compound  symmetry  system  functional  remark  result  lab value
Cd2Zn3S5  #8  neutral Zn-site vacancy (VZn) (site 3 of 3), supercell of 30 atoms  DFT-LDA  -  theoretical widest gap near the Fermi level 1.210 eV; theoretical gap between filled and empty levels 0.000 eV  -
Al6SbAs5  #157  neutral Al-on-As antisite (AlAs) (site 1 of 2), supercell of 36 atoms  HSE06 hybrid DFT  doubtful  theoretical widest gap near the Fermi level 0.926 eV; net spin moment of the cell 2 μB  -
Ga2AlPAs2  #44  neutral P-on-As antisite (PAs), supercell of 30 atoms  PBE0@PBE  -  theoretical widest gap near the Fermi level 2.684 eV; theoretical gap between filled and empty levels 2.684 eV  -
Ge3Si3N8  #174  -  HSE06@PBE  -  theoretical widest gap near the Fermi level 4.802 eV; theoretical gap between filled and empty levels 4.802 eV  -
InGa2As3  #6  neutral interstitial O atom (O_i), supercell of 24 atoms  HSE06 hybrid DFT  -  theoretical widest gap near the Fermi level 0.927 eV; theoretical gap between filled and empty levels 0.927 eV  -
TiSi2O6  #5  vanadium incorporated on the Ti sublattice, 1/4 substitution  DFT (PBEsol)  -  theoretical widest gap near the Fermi level 3.153 eV; theoretical gap between filled and empty levels 0.076 eV  -
SiGe  P3m1  -  PBEsol0  -  theoretical widest gap near the Fermi level 1.543 eV; theoretical gap between filled and empty levels 1.543 eV  Si0.5Ge0.5 (alloy, amorphous): optical gap = 1.45 eV (film, hydrogenated a-Si,Ge:H, about 50 at.% Ge, glow discharge, Tauc plot)
cobalt antimony sulfide (CoSbS)  #198  neutral Sb-on-Co antisite (SbCo), supercell of 24 atoms  r2SCAN meta-GGA  -  theoretical widest gap near the Fermi level 0.231 eV; theoretical gap between filled and empty levels 0.231 eV  undoped CoSbS (Pbca): band gap = 0.62 eV (single crystal, 10 K, absorption edge in optical conductivity)
calcium fluoride (CaF2)  #225  -  HSE06@PBE  -  theoretical widest gap near the Fermi level 9.831 eV; theoretical gap between filled and empty levels 9.831 eV  optical gap = 11.2 eV (VUV reflectance)
CdZnS2  #156  neutral S-site vacancy (VS) (next to 1 Cd and 3 Zn), supercell of 36 atoms  HSEsol  -  theoretical widest gap near the Fermi level 2.321 eV; theoretical gap between filled and empty levels 2.321 eV  -
Ge4Si  #166  -  WC  -  theoretical widest gap near the Fermi level 0.331 eV; theoretical gap between filled and empty levels 0.331 eV  Ge0.8Si0.2 (diamond, random alloy, Fd-3m): band gap = 0.85 eV (300 K)
Ge5Si9  R3m  Bi substituting for Ge (site 3 of 5), 6.67% Bi  SCAN  -  theoretical widest gap near the Fermi level 0.632 eV; theoretical gap between filled and empty levels 0.000 eV  -
W4Se5S3  Cm  neutral S vacancy (site 3 of 3), 24-atom cell  HSE03  -  theoretical widest gap near the Fermi level 0.777 eV; theoretical gap between filled and empty levels 0.777 eV  -
beta-germanium nitride  -  -  PBEsol0  -  theoretical widest gap near the Fermi level 4.076 eV; theoretical gap between filled and empty levels 4.076 eV  -
Cd4Te3Se  #215  Bi incorporated on the Se sublattice (BiSe), 1/4 substitution  rSCAN  -  theoretical widest gap near the Fermi level 0.695 eV; theoretical gap between filled and empty levels 0.000 eV  -
silver copper sulfide (AgCuS)  #63  neutral S-on-Ag antisite (SAg), supercell of 24 atoms  HSEsol  doubtful  theoretical widest gap near the Fermi level 0.472 eV; net spin moment of the cell 0.000 μB; largest spin moment on one atom 0.000 μB  undoped AgCuS (room-temperature orthorhombic (beta), Cmc21): band gap = 0.9 eV (optical diffuse reflectance)